DFT results

PbSb2O6 (R-3m), under 1.5 GPa
functional: B3LYP
calculated band gap: 3.84 eV
measured: PbSb2O6 (P-31m): optical gap = 3.54 eV (taking the edge as indirect, at an unstated temperature, by diffuse reflectance, on a powder)

MgSiAs2O8 (Amm2), in the unit cell of MgSiP2O8
functional: PBEsol
calculated band gap: 2.55 eV

ZrPt3S4Se4 (P2/m)
functional: r²SCAN+rVV10
calculated band gap: 0.26 eV

ordered Cd0.5Zn0.5S0.5Se0.5 (Pmc2_1), +1.2% uniaxial deformation along [010]
functional: PBE0@PBE
calculated band gap: 2.71 eV
measured: Cd0.5Zn0.5S0.5Se0.5 (wurtzite, P63mc): band gap = 2.43 eV (film, 300 K, optical transmission)

RuMnS4 (Cmmm)
functional: PBE
remark: not the ground state
calculated band gap: 0.00 eV

LiBaLuTeO6 (F-43m)
functional: LDA+U
calculated band gap: 3.30 eV

rock-salt CaS (Fm-3m)
functional: HSE06@PBE
calculated band gap: 3.59 eV
measured: band gap = 4.4 eV

BiAlO3 (R3c), in the unit cell of BiFeO3
functional: r2SCAN
remark: doubtful
calculated band gap: 3.32 eV

Cs2RbGaF6 (Fm-3m)
functional: HSE06
calculated band gap: 8.03 eV

cubic antiperovskite Ca3SnO
functional: HSE06
calculated band gap: 0.45 eV

ordered Ge0.5Si0.5O2 (I4_1md), -1% uniaxial deformation along [110]
functional: HSE06@PBE
calculated band gap: 5.04 eV

ordered Sn0.5Ge0.25Si0.25O2 (Cmm2), +2% (001) biaxial strain, out-of-plane dimension fixed
functional: HSE06@PBE
calculated band gap: 2.61 eV

monoclinic HfO2
functional: HSE06@PBE
calculated band gap: 5.89 eV
measured: band gap = 6.0 eV (monoclinic, approximate)

MgGeN2 (R3m)
functional: GW (G₀W₀@PBE)
calculated band gap: 1.08 eV
measured: MgGeN2 (Pna21): band gap = 4.28 eV (film, optical transmittance)

ordered Ta0.5Nb0.5OS (Cm), +2.4% isotropic strain within the (100) plane
functional: rev-vdW-DF2
calculated band gap: 0.00 eV

Sc2Al3B3N8 (Pm)
functional: r²SCANh
calculated band gap: 3.33 eV